Calculated properties

formula & symmetry & system & theory & volume [Å³/atom] & lab value \\
\hline
Mn2MoN & P-6m2 & - & r2SCAN meta-GGA & 11.1 & - \\
intermetallic Ir$_3$Au & I4/mmm, No. 139 & - & PET-OMat-S (machine-learned potential) & 15.2 & - \\
alpha-CO & - & - & HSE06+D3 & 22.0 & - \\
BaO$_8$P$_2$Se & C2/m, No. 12 & (001)-plane biaxial strain: -1.5% & BEEF-vdW & 14.2 & - \\
AgZrNO & P4/mmm & at 5 GPa & PET-OMAD-S (machine-learned potential) & 11.7 & - \\
Ti4RuAu & P4/mmm & +3.6% uniaxial strain along [001] & DFT-LDA & 15.4 & - \\
lutetium yttrium oxide LuYO$_4$ & Cm, No. 8 & - & MACE-MPA-0 (machine-learned potential) & 12.7 & - \\
AgB$_2$Ba$_2$S$_6$ & C2/m, No. 12 & - & MACE-MPA-0 (machine-learned potential) & 24.3 & - \\
magnesium lead zinc telluride Mg$_2$PbZn$_2$Te$_5$ & R3m, No. 160 & - & r2SCAN meta-GGA & 33.8 & - \\
intermetallic PdNiAuIn & Pmmm, No. 47 & - & DFT (PBEsol) & 15.3 & - \\
cobalt gallium germanide CoGaGe & P4/nmm, No. 129 & (001)-plane biaxial strain: +2.4% & MACE-MPA-0 (machine-learned potential) & 14.8 & - \\
intermetallic TaSn$_2$ & P6$_2$22, No. 180 & - & DFT (PBEsol) & 20.2 & TaSn2 (Fddd): volume 22.04 Å³/atom (diffraction) \\